DFT (PBE) run on BaCu2S2 (space group Pnma) finished: mean atomic volume = 19.6 Å3/atom [measured: volume = 19.51 Å³/atom (diffraction)]
r2SCAN+rVV10 run on orthorhombic Li2(OH)2·H2O (space group Ama2, #40) finished: crystallographic density Dx = 1.71 g/cm^3, signed distance to the hull of all other phases (positive above) = 50 meV atom⁻¹, E_coh per atom = 3.78 eV/atom
DFT (PBE) run on ScNbGa (space group P4/nmm) finished: crystallographic density Dx = 5.88 g/cm^3, signed distance to the hull of all other phases (positive above) = -1 meV atom⁻¹, E_coh per atom = 5.00 eV/atom, electronic DOS g(EF) = 0.53 per eV per atom
r2SCAN meta-GGA run on monoclinic mercurous tungstate (space group C2/c, #15) finished: crystallographic density Dx = 9.39 g/cm^3, signed distance to the hull of all other phases (positive above) = -29 meV atom⁻¹, E_coh per atom = 4.39 eV/atom
DFT (HSE06) run on orthorhombic AgNiF3 (space group Cmcm, #63) finished: HSE06 starting-point band gap for G0W0 = 3.71 eV
r2SCAN meta-GGA run on hexagonal Au4In3Sn2 (space group P6_3/mmc, #194) finished: heat of formation = -0.22 eV/atom
r2SCAN meta-GGA run on CsCrP2S7 (space group C2) finished: magnetic moment per atom = 0.00 μB per atom
r2SCAN+rVV10 run on cubic K2AuRhCl6 (space group Fm-3m, #225) finished: crystallographic density Dx = 4.04 g/cm^3, signed distance to the hull of all other phases (positive above) = 97 meV atom⁻¹, E_coh per atom = 3.23 eV/atom
r2SCAN+rVV10 run on rhombohedral Rb2Zn(SeO3)2 (space group R-3m, #166) finished: heat of formation = -1.48 eV/atom
r2SCAN meta-GGA run on orthorhombic ScIrS3 (space group Pnma, #62) finished: theoretical bandgap = 0.96 eV
r2SCAN meta-GGA run on hexagonal Zr2NbC (space group P6_3/mmc, #194) finished: crystallographic density Dx = 6.83 g/cm^3, signed distance to the hull of all other phases (positive above) = 200 meV atom⁻¹, electronic DOS g(EF) = 0.56 per eV per atom
r2SCAN meta-GGA run on triclinic CuCdSi3As5 (space group P1, #1) finished: mean atomic volume = 21.9 Å3/atom
r2SCAN meta-GGA run on Tl2PdF4 (space group I4/mmm) finished: heat of formation = -1.72 eV/atom
r2SCAN meta-GGA run on monoclinic Cs2TlCuF6 (space group C2/m, #12) finished: largest atomic magnetic moment = 0.73 μ_B, Js = 0.00 T, energy of the lowest non-ferromagnetic order relative to the ferromagnetic state = -8 meV per magnetic atom
r2SCAN meta-GGA run on tetragonal sodium lutetium fluoride (space group I4_1/amd, #141) finished: bulk modulus K = 83 GPa
r2SCAN meta-GGA run on monoclinic Sr7Ti2O11 (space group C2/m, #12) finished: crystallographic density Dx = 4.94 g/cm^3, signed distance to the hull of all other phases (positive above) = 33 meV atom⁻¹, E_coh per atom = 5.86 eV/atom